Simulation summary

tetragonal lithium dititanate [P4/nmm, tetragonal] | hybrid DFT (HSE06) | calculated energy gap 5.2 eV
monoclinic C₉N₃Cl₃ [C2, monoclinic] | r2SCAN+D4 | calculated minimum direct energy gap 3.21 eV
trigonal RbNaCrO₄ [P3, trigonal] | DFT (r2SCAN) | mean atomic volume 16 A^3/atom
WC-type niobium(III) nitride | the RPA on formation and cohesion (on r2SCAN's orbitals) | RPA formation energy -1.23 eV/atom | atomisation energy per atom within the random phase approximation (RPA) 7.10 eV/atom [experiment: NbN (NaCl type, Fm-3m): cohesive energy = 7.405 eV per atom; NbN (phase not stated): formation enthalpy = -59 kcal/mol (298 K)]
Cs2SrHgF6 [Fm-3m] | DFT (r2SCAN) | total magnetic moment per atom 0.0 μ_B/atom
Mg(BrO3)2 [R-3] | DFT (r2SCAN) | calculated energy gap 4.7 eV
orthorhombic BaHgSe₂ [Cmc2₁, orthorhombic] | r2SCAN+rVV10 | calculated energy gap 2.0 eV [experiment: BaHgSe2 (Pmc21): band gap = 1.56 eV (optical diffuse reflectance spectroscopy)]
cubic Rb₂BaOsO₆ [Fm3̄m, cubic] | DFT (r2SCAN) | ε_∞ (r2SCAN) 3.87
RbTiCl3 [P63/mmc] | hybrid DFT (HSE06) | calculated energy gap 2.4 eV
cubic Sr₂CuMnO₆ [Fm3̄m, cubic] | DFT (r2SCAN) | calculated energy gap 0.0 eV
tetragonal MgZrN₂ [I4₁/amd, tetragonal] | hybrid DFT (HSE06) | E_form -1.5 eV/atom
monoclinic KNiO₂ [C2/m, monoclinic] | r2SCAN+U | E_form -1.2 eV/atom
trigonal Cs₂Np₂F₁₃ [P3̄, trigonal] | DFT (r2SCAN) | total magnetic moment per atom 0.0 μ_B/atom
cubic TbOH [F4̄3m, cubic] | DFT-PBE (remark: 4f levels left out) | calculated energy gap 3.6 eV
rhombohedral Ca₂La₂O₂S₃ [R3̄m, rhombohedral] | r2SCAN+rVV10 | calculated energy gap 3.1 eV
BiFeO3 [P4mm] | r2SCAN with spin-orbit coupling, self-consistent | self-consistent r2SCAN magnetocrystalline anisotropy constant K -1.71 MJ/m³ | self-consistent r2SCAN magnetic anisotropy energy per magnetic atom -0.709 meV
Bi2MgO6 [P42/mnm] | DFT (r2SCAN) | calculated energy gap 0.1 eV [experiment: band gap = 1.61 eV (trirutile)]
cubic thallium hexachlorostannate [Fm3̄m, cubic] | r2SCAN+rVV10 | calculated volume deformation potential of the minimum direct band gap 1.44 eV
orthorhombic aluminium oxide [Pbcn, orthorhombic] | hybrid DFT (HSE06) | calculated minimum direct energy gap 7.50 eV [experiment: Al2O3 (α, R-3c): band gap = 8.8 eV (direct)]
K2Co3O6 [P1] | r2SCAN+U+rVV10 | maximum magnetic moment on an individual atom 2.85 Bohr magnetons | magnetisation μ_0M 0.00 T | energetic preference for ferromagnetism over the lowest-lying alternative ordering -299.3 meV per magnetic atom
orthorhombic MgTa₂O₄ [Pnnm, orthorhombic] | DFT (r2SCAN) | elastic shear modulus 131 GPa | Young modulus 320 GPa
tetragonal NiPt₅Ga₂ [I4/mmm, tetragonal] | DFT (r2SCAN) | maximum magnetic moment on an individual atom 0.88 Bohr magnetons | magnetisation μ_0M 0.13 T | absolute spin polarisation at the Fermi level 29 % | energetic preference for ferromagnetism over the lowest-lying alternative ordering 40 meV per magnetic atom
orthorhombic Rb₂SiAs₂ [Ibam, orthorhombic] | r2SCAN+rVV10 | total magnetic moment per atom 0.0 μ_B/atom
orthorhombic BaTa₂N₄ [Cmcm, orthorhombic] | DFT (r2SCAN) | mean atomic volume 13 A^3/atom
tetragonal CsCrTe [P4/nmm, tetragonal] | r2SCAN+rVV10 fit to orders, Monte Carlo | antiferromagnetic ordering temperature T_N by total-energy mapping 417 K
cubic DyRhTe [F4̄3m, cubic] | DFT-PBE | mean atomic volume 23 A^3/atom
monoclinic ordered LiIn₀.₅Ga₀.₅Te₂ [Pm, monoclinic] | HSEsol | calculated energy gap 1.6 eV
monoclinic Li₇BeB₃N₆ [C2, monoclinic] | r2SCAN+rVV10 | ρ 1.84 g/cm^3 | signed distance to the hull of all other phases (positive above) 80 meV/atom | crystal binding energy relative to isolated atoms 4.66 eV/atom
tetragonal Cs₂BaBr₄ [I4̄2d, tetragonal], gap: HSE06, wavelength: 589, thickness: 500 | an independent-particle absorption spectrum (r2SCAN+rVV10, shifted to HSE06's gap) | ν_d 34.3
parakeldyshite (Na₂ZrSi₂O₇) | hybrid DFT (HSE06) | calculated energy gap 6.5 eV
orthorhombic ordered W₀.₅Mo₀.₅Te₂ [Pmn2₁, orthorhombic] | r2SCAN+rVV10 | mean atomic volume 26 A^3/atom
orthorhombic MgNiIn₂ [Cmcm, orthorhombic] | DFT (r2SCAN) | ρ 6.78 g/cm^3 | signed distance to the hull of all other phases (positive above) 16 meV/atom | crystal binding energy relative to isolated atoms 2.97 eV/atom | density of states at the Fermi energy 0.34 per eV per atom